[rVV10] C14H10As4 (P-1): lowest zone-centre optic mode frequency (negative when imaginary) = 50.67 cm^-1
[rev-vdW-DF2] copper bismuth telluride Cu3BiTe4 (P-43m): electronic density of states near the Fermi level (within about 0.2 eV) = 0.621 states/eV per atom
[HLE16] rubidium potassium silver antimonide Rb2KAg3Sb2 (R-3m): direction-averaged hole mass mh (harmonic mean) = 1.132 m0
[HLE17] Mg2GeO4 (Fd-3m), at 7.5 GPa (remark: doubtful): direction-averaged hole mass mh (harmonic mean) = 1.123 m0
[DFT-HSE06] Ga1 H1 Si1 Sr1 (P3m1), -2.4% biaxial strain in the (10-10) plane: effective mass of electrons = 0.28 m0
[DFT (LDA)] sodium lead iodide Na2PbI4 (Imma) (remark: doubtful: it includes the strain energy of another functional's geometry): heat of formation = -1.24 eV per atom
[PET-OMAD-S+D3(BJ) (machine-learned potential)] C8H4N2S2 (P21/c), at 6 GPa: volume = 8.9 Å³ per atom [experimental value: C8H4N2S2 (P21/c) at ambient pressure: volume = 11.69 Å³/atom (153 K, diffraction)]
[r²SCAN+rVV10] C7 Si2 Ta5 (R3m), on the lattice of Ge5Si2C7: electronic density of states near the Fermi level (within about 0.4 eV) = 0.632 states/eV per atom
[DFT-r2SCAN] ordered TiMo0.5W0.5PtAl5 (Fmm2), at 5 GPa: electronic density of states near the Fermi level (within about 0.4 eV) = 0.466 states/eV per atom
[DFT-HSE06] CaYSe2 (R-3m): electronic density of states near the Fermi level (within about 0.2 eV) = 0.309 states/eV per atom, avg. Fermi velocity vF = 7.191 10⁵ m/s
[DFT-r2SCAN] CsRb3Cu2Sn2 (Pm): electronic density of states near the Fermi level (within about 0.2 eV) = 0.678 states/eV per atom
[WC+SOC] Ba-Au-In compound Ba2AuIn7 (P-4m2) (remark: doubtful): electronic density of states near the Fermi level (within about 0.2 eV) = 0.358 states/eV per atom